{"formula": "Zr4VC4", "sg": "I4/m, #87", "xc": "PET-OMat-S (machine-learned potential)", "elastic stiffness constant C44 [GPa]": 101.8, "Voigt-Reuss-Hill Poisson ratio ν_VRH": 0.221, "speed of sound (longitudinal, polycrystalline) [km s⁻¹]": 7.279, "transverse acoustic velocity v_T in polycrystalline form [km s⁻¹]": 4.354, "Debye temperature derived from elastic moduli [K]": 601.1}
{"formula": "NiSe2", "sg": "P63mc", "measured": "NiSe2 (Pa-3): volume 17.65 Å³/atom (diffraction)", "xc": "r2SCAN+D3(BJ)", "volume [Å³ per atom]": 18.5}
{"formula": "La2LuAlO6", "sg": "I4/m, #87", "xc": "B3LYP", "E_onset (α = 10 μm⁻¹) [eV]": 6.338, "power reflection coefficient at 589 nm [%]": 11.57, "n at 589 nm": 2.031, "imaginary part of the refractive index at 589 nm": 0.000, "n at 193 nm": 2.860, "imaginary part of the refractive index at 193 nm": 0.241}
{"formula": "Au6Si", "sg": "P4/mmm", "xc": "PBEsol", "lattice parameter a [Å]": 4.155, "unit-cell edge length c [Å]": 6.971, "density ρ [g/cm³]": 16.70, "average nearest-neighbor distance ⟨d_NN⟩ [Å]": 2.641}
{"formula": "D0a MoNi3", "xc": "SOGGA11", "near-Fermi-level density of states (DOS, window half-width ≈ 0.2 eV) [states/eV per atom]": 0.817}
{"formula": "Ni2AuAgPb4", "sg": "P2/m, #10", "case": "lattice fixed to that of Ni2AuAgSn4", "xc": "r2SCAN", "bulk elastic modulus [GPa]": 130}
{"formula": "BaSi7P10", "sg": "P1, #1", "case": "-1.6% equibiaxial strain in (001)", "xc": "HSE06", "volume [Å³ per atom]": 20.0}
{"formula": "FeRuPt4Ni4", "sg": "P4mm, #99", "xc": "PET-OMat-S (machine-learned potential)", "bulk elastic modulus [GPa]": 216}
{"formula": "C18H14O2Se2", "sg": "P-1, #2", "case": "lattice fixed to that of C18H14O2S2", "xc": "r2SCAN+D3(BJ)", "remark": "doubtful", "CBM effective mass [m_e]": 1.18}
{"formula": "MgCd3S2Se2", "sg": "R3m", "xc": "r2SCAN", "calculated E_g [eV]": 0.56}
{"formula": "KAlSe2", "sg": "I4/mcm, #140", "case": "-1.2% equibiaxial strain in (001)", "xc": "revTPSS", "volume [Å³ per atom]": 25.6}
{"formula": "Mo3S4Se2", "sg": "Cm", "xc": "HSE06+D3", "volume [Å³ per atom]": 18.5}
{"formula": "Ag3Pd3Sn2", "sg": "R3m, #160", "xc": "LAK", "near-Fermi-level density of states (DOS, window half-width ≈ 0.2 eV) [states/eV per atom]": 0.331}
{"formula": "Mg3HgZnS5", "sg": "R3m", "case": "+1% biaxial strain in the (11-20) plane", "xc": "PBEsol", "strain energy [meV per atom]": 1.280, "average of the two in-plane principal stresses (tension taken as positive) [GPa]": 0.969}
{"formula": "Ni3P2", "sg": "P-4m2", "case": "+1% uniaxial strain along [100]", "xc": "LDA", "near-Fermi-level density of states (DOS, window half-width ≈ 0.2 eV) [states/eV per atom]": 0.741}
{"formula": "GaO", "sg": "Imm2", "xc": "mBJ", "CBM effective mass [m_e]": 0.33}